Computed values

PET-MAD-S 1.6+D3(BJ) (machine-learned potential) run on anatase-type zirconia (I4₁/amd, No. 141) finished: volume per atom = 14.3 Å^3/atom [measured: ZrO2 (P21/c): volume 11.88 Å³/atom (diffraction)]